Simulation summary

LaYV2O8 [I-4m2] was studied in PBEsol, where its mean atomic volume equals 14 Å³ per atom.
orthorhombic WAlN₃ [Ama2] was studied in PBEsol (remark: without LO-TO splitting), where its maximum zone-center phonon frequency (no LO-TO splitting) equals 1152 cm-1.
hexagonal Ga₃Ru₂La [P6/mmm] was studied in MS2, where its mean atomic volume equals 18 Å³ per atom.
Within r2SCAN+SOC, AgSn2 [Fm-3m] (-1.6% biaxial strain in the (111) plane) is found to have a mean atomic volume of 26 Å³ per atom.
Within MACE-MPA-0 (machine-learned potential), fcc Ca [Fm-3m] is found to have a mean atomic volume of 43 Å³ per atom. In experiments on Ca (Fm-3m), the volume is 43.63 Å³/atom (299 K, diffraction).
triclinic Mo₈W₂NbTa [P-1] (+2.4% (100) biaxial strain, out-of-plane dimension fixed) was studied in MACE-MPA-0 (machine-learned potential), where its frequency of the lowest Γ-point optical mode (negative values denote imaginary frequencies) equals 98.62 cm-1.
LaPtSi [I41md] (-1% biaxial strain in the (001) plane) was studied in PET-OMat-S (machine-learned potential) (remark: without LO-TO splitting), where its maximum zone-center phonon frequency (no LO-TO splitting) equals 318 cm-1.
Within LDA+SOC, cubic SnAuPd₂ [Fm-3m] is found to have an electronic density of states near the Fermi level (within about 0.2 eV) of 0.435 states/eV per atom and an average Fermi velocity of 8.513 10⁵ m/s.